Q: What does optB86b-vdW give for La2Mn2O3Te2 (Immm)?
A: The magnetization M is 0.00 μB/atom.

Q: What does DFT-LDA give for L10 MnPd (P4/mmm) (+2% uniaxial strain along [001])?
A: The magnetization M is 0.00 μB/atom.

Q: What does DFT-LDA give for MnFe3 (Pm-3m)?
A: The magnetization M is 1.78 μB/atom.

Task: estimate the HSE03 result for L10 NiFe (+1.5% biaxial strain in (110), no Poisson relaxation).
Answer: magnetization M 2.05 μB/atom
When unstrained NiFe (alloy, Fm-3m) is measured, the saturation moment per atom is 1.64 μB (magnetic induction).

Q: What does TM give for CdCo2O3 (P3m1) (remark: not the ground state)?
A: The magnetization M is 0.99 μB/atom.

Q: What does OFR2 give for Pd5Ni (P4/mmm)?
A: The magnetization M is 0.42 μB/atom.

Task: estimate the DFT (PBEsol) result for Fe2Pt2Al (C2/m).
Answer: magnetization M 1.11 μB/atom

Task: estimate the mBEEF result for karelianite (vanadium sesquioxide) (+2% biaxial strain in (11-20), no Poisson relaxation).
Answer: magnetization M 0.80 μB/atom

Q: What does DFT (PBEsol) give for FePdRhGe (F-43m)?
A: The magnetization M is 0.81 μB/atom.

Q: What does optB86b-vdW give for LaCoNiAs2 (I-4m2)?
A: The magnetization M is 0.13 μB/atom.

Q: What does DFT (r2SCAN) give for Ti6Ga2C (Fm-3m)?
A: The magnetization M is 0.32 μB/atom.

Q: What does r2SCAN+rVV10 give for HfFeIrZn (F-43m) (with the lattice vectors of TiFeIrZn)?
A: The magnetization M is 0.23 μB/atom.

Task: estimate the vdW-DF2 result for Cd4MnSe2Te3 (Imm2) (remark: not the ground state).
Answer: magnetization M 0.50 μB/atom

Q: What does hybrid DFT (HSE06) give for cesium hexafluoroosmate(V) (R-3) (+3% [1-100] uniaxial strain)?
A: The magnetization M is 0.38 μB/atom.

Task: estimate the SCAN+rVV10 result for MnRu2Sn (P4/mmm).
Answer: magnetization M 0.83 μB/atom

Task: estimate the BEEF-vdW result for ordered Al3Mo0.5W0.5Co2 (I4/mmm).
Answer: magnetization M 0.10 μB/atom